DFT results

According to HSE06 hybrid DFT, CdZn2As2 (P42/nmc) has a theoretical band-gap energy of 0.77 eV. According to HSE06 hybrid DFT, GaAlSi2As2 (P3m1) has a minimum vertical separation between the two lowest conduction bands near the CBM (HSE06, up to 5 eV) of 0.38 eV and a limited electron m*_DOS (HSE06) of 1.45 m₀. According to AMSET without the carriers' screening of phonons (r2SCAN's bands fitted to HSE06's, with spin-orbit coupling), Cd2Ni3O8 (C2/m) (temperature: 600, bands: hse06, carriers: holes, doping: 19) has an AMSET hole drift mobility at T = 600 K of 2 cm² V⁻¹ s⁻¹, an AMSET-calculated p-type mobility at 600 K along the axis with the second-highest mobility of 3 cm² V⁻¹ s⁻¹, a fraction of hole scattering due to polar phonons in the pure crystal at 600 K of 96 %, a 1/τ_POP (holes, pure crystal, 600 K) of 197.6 per ps, a μp from AMSET at 600 K and 10¹⁹ holes/cm³ of 2 cm² V⁻¹ s⁻¹ and an AMSET electrical conductivity at 600 K for a hole concentration of 10¹⁹ cm⁻³ of 3 S/cm. At the Boltzmann equation in r2SCAN+U level, TiTaVO6 (Pc) (remark: without scattering by spins) shows a κ_lat anisotropy ratio (max/min) at 300 K from BTE calculations using r2SCAN with a Hubbard U correction of 1.53, a smallest principal value of the lattice thermal conductivity tensor at 300 K from the Boltzmann transport equation with r²SCAN+U of 3.43 W/mK and a mean phonon thermal conductivity κph at 300 K calculated using r2SCAN with a Hubbard U correction of 4.31 W/mK. According to r2SCAN+U, CuWO4 (copper tungstate) (P-1) has a formation enthalpy of -1.69 eV atom⁻¹. At the r2SCAN+rVV10 level, Hg3Cd5As4Br4 (P2/m) shows a formation energy ΔEcp relative to the most competing phases of 26 meV per atom. According to r2SCAN meta-GGA, Mn3Al4Ge2 (20-1) (C2) (remark: perhaps lowered by a distortion) has a surface formation energy of 1.17 J m⁻². At the AMSET without the carriers' screening of phonons (r2SCAN's bands fitted to HSE06's, with spin-orbit coupling) level, MgCdSb4 (F222) (temperature: 600, bands: hse06, carriers: holes, doping: 19) shows a 1/τ_POP (holes, pure crystal, 600 K) of 57.2 per ps and a S (AMSET, p = 10¹⁹ cm⁻³, T = 600 K) of 451 uV/K. According to r2SCAN meta-GGA, AcAl2N3 (Cmc2_1) has a bulk elastic modulus of 147 GPa. At the Boltzmann equation in PET-MAD, on a structure that the potential relaxed and DFT didn't level, RbBr (rubidium bromide) (P6_3/mmc) (temperature: 300) shows a mode-averaged relative phonon linewidth ⟨Γ/ω⟩ (MLFF + BTE, 300 K) of 4.80 %. At the HSE06 hybrid DFT level, CdZnTeBr2 (Imm2) shows a theoretical band-gap energy of 2.21 eV. At the HSE06 hybrid DFT level, SiTe2 (I41/acd) shows a theoretical band-gap energy of 1.81 eV. At the r2SCAN meta-GGA level, GdB3O6 (gadolinium metaborate) (Ibam) shows a calculated density of 4.72 g/cm3, a formation energy ΔEcp relative to the most competing phases of 6 meV per atom and a cohesive energy Ec of 6.90 eV atom⁻¹. At the AMSET without the carriers' screening of phonons (r2SCAN's bands fitted to HSE06's, with spin-orbit coupling) level, Mg3CdSb8 (C222) (temperature: 600, bands: hse06, carriers: holes, doping: 19) shows a S (AMSET, p = 10¹⁹ cm⁻³, T = 600 K) of 455 uV/K, a p-type PF_max (AMSET, 600 K) of 41.1 μW/(cm K²), a p-type PF_max (AMSET, best axis, 600 K) of 47.7 μW/(cm K²), a p-type power factor anisotropy at 600 K (AMSET, best-axis peak over worst-axis value at the same doping) of 1.5 and a peak p-type ZT at 600 K with an assumed lattice thermal conductivity of 1.37. At the r2SCAN meta-GGA level, M-YTaO4 (C2/c) shows a formation enthalpy of -3.56 eV atom⁻¹. As measured, it has a formation enthalpy of -2067 kJ/mol (powder, 298 K, oxide melt solution calorimetry). At the r2SCAN meta-GGA level, Rb5AlO4 (Pca2_1) shows a formation enthalpy of -1.77 eV atom⁻¹. At the isotropic Eliashberg theory in r2SCAN level, LaCu2P2 (I4/mmm) shows an isotropic Migdal–Eliashberg critical temperature of 0.8 K. At the r2SCAN meta-GGA level, rhombohedral perovskite BiAlO3 (10-14) shows a surface formation energy of 1.20 J m⁻². At the r2SCAN+U level, Li2MnF6 (lithium hexafluoromanganate(IV)) (R3) shows a shear modulus of 24 GPa and an elastic modulus (E) of 60 GPa. At the r2SCAN meta-GGA level, MgSe2 (101) (Pnnm) shows a surface formation energy of 0.34 J m⁻². At the r2SCAN+rVV10 level, Zn3SiP2Se2 (P-4m2) (temperature: 300) shows a max. principal κL (300 K, BTE, r2SCAN) of 17.62 W/mK, an isotopically pure average lattice thermal conductivity at 300 K (r2SCAN, BTE) of 16.17 W/mK, a r2SCAN BTE 4ph share of heat-carrying phonon scattering at T = 300 K of 9.8 %, a phonon MFP at 50% of cumulative κL at 300 K from the Boltzmann transport equation with r2SCAN of 236.7 nm, a κ_lat along the a axis at 300 K from the phonon Boltzmann equation in r2SCAN of 17.62 W/mK and a lattice thermal conductivity along the b axis at 300 K (BTE, r2SCAN) of 17.62 W/mK. At the r2SCAN meta-GGA level, Sc4Zr3O12 (scandium zirconate) (R3) shows a formation enthalpy of -3.80 eV atom⁻¹. At the HSE06 hybrid DFT level, Ni6SiO8 (Fm-3m) shows a theoretical band-gap energy of 4.69 eV. At the r2SCAN meta-GGA level, Nb6GeSb (Pm-3) shows a calculated density of 8.79 g/cm3, a formation energy ΔEcp relative to the most competing phases of 40 meV per atom, a cohesive energy Ec of 5.96 eV atom⁻¹ and a DOS at the Fermi level of 1.23 per eV per atom.